First-principles data

With r2SCAN, we obtain for the Li<sub>2</sub>CaSiSe<sub>4</sub> (110) surface (I-42m) a surface energy per unit area of 0.40 J m⁻².

As measured, CaCl2 (Pnnm) has a volume of 28.09 Å³/atom (diffraction). With r2SCAN, we obtain for α-PbO2-type calcium dichloride a V/N of 27.8 Å3/atom.

With r2SCAN, we obtain for TiCoPt (Pmmn) a maximum local magnetic moment of 1.76 Bohr magnetons, a magnetization of 0.00 T, an unsigned degree of spin polarisation at E<sub>F</sub> of 0.00 % and a lowest energy among non-FM spin configurations, referenced to FM of -6 meV per magnetic atom.

With r2SCAN, we obtain for Hf<sub>3</sub>Cu<sub>2</sub>Ga<sub>4</sub> (Cm) a total magnetic moment per atom of 0.00 μ_B/atom.

Calculations on Na3Ca3AlAs4 (P63mc) with HSE06 yield a computed direct gap E<sub>g</sub>^dir of 1.60 eV.

With r2SCAN+rVV10, we obtain for the MgZnTe<sub>2</sub> (001) surface (P-4m2) a surface energy per unit area of 0.48 J m⁻².

Calculations on the Sc<sub>3</sub>Au<sub>4</sub>Zn<sub>2</sub> (116) surface (I4/mmm) with r2SCAN yield a vacuum work function of 3.55 eV.

Calculations on the rock-salt yttrium monobismuthide (100) surface with r2SCAN+D4 yield a surface energy per unit area of 0.63 J m⁻².

With AFQMC on cohesion (against r2SCAN), we obtain for ilmenite-type magnesium titanium trioxide an auxiliary-field quantum Monte Carlo correction to the cohesive energy of -0.12 eV atom⁻¹.

With r2SCAN, we obtain for the Ti<sub>3</sub>CuGa<sub>2</sub> (010) surface (Cmmm) a surface energy per unit area of 1.61 J m⁻².

With r2SCAN, we obtain for MgIrF<sub>6</sub> (R-3) (remark: the magnetic order is undecided) a total magnetic moment per atom of 0.12 μ_B/atom.

Calculations on Fe<sub>3</sub>Co<sub>4</sub>Ga (P4/mmm) with r2SCAN yield a r2SCAN saturation magnetization μ_0M_s of 1.91 T.

Calculations on K3CrO4 (Fmm2) with HSE06 yield a V/N of 17.8 Å3/atom.

Calculations on CaY<sub>2</sub>Te<sub>2</sub>Se<sub>2</sub> (P2/m) with HSE06 yield a computed direct gap E<sub>g</sub>^dir of 1.77 eV.

With r2SCAN, we obtain for the (110) surface of K2NaAlO3 (C2/m) a surface energy per unit area of 0.63 J m⁻².

Calculations on RbInTe<sub>2</sub> (I4/mcm) with HSE06 yield a computed energy band gap of 1.84 eV.

Calculations on the MgMnTe<sub>2</sub> (112) surface (P-4m2) with r2SCAN yield a surface energy per unit area of 0.39 J m⁻².

Calculations on the diiron silicide (11-20) surface (P-3m1) with r2SCAN yield a surface energy per unit area of 2.11 J m⁻².

When Y3Ga5O12 (Ia-3d) is measured, the band gap is 6.6 eV (garnet, 298 K). Calculations on Y3Ga5O12 (Ia-3d) with DD-r2SCANH with spin-orbit coupling yield a computed energy band gap of 6.59 eV.

With r2SCAN, we obtain for YZnGe (P6<sub>3</sub>/mmc) a formation energy per atom of -0.78 eV atom⁻¹.

In experiments on CaMoO4 (I41/a), the formation enthalpy is -1541.4 kJ/mol (single crystal, 298 K). Calculations on scheelite-type calcium molybdenum oxide (I4<sub>1</sub>/a) with r2SCAN+rVV10 yield a formation energy per atom of -2.79 eV atom⁻¹.

With HSE06, we obtain for Ruddlesden-Popper Sr2SnO4 (I4/mmm) a total magnetic moment per atom of 0.00 μ_B/atom.

With optB86b-vdW, we obtain for BaSbAs2 (C2/m) a computed energy band gap of 0.00 eV.

With HSE06, we obtain for Ca<sub>3</sub>SiBr<sub>2</sub> (Immm) a computed direct gap E<sub>g</sub>^dir of 0.86 eV and a computed band gap in the presence of spin-orbit coupling of 0.72 eV.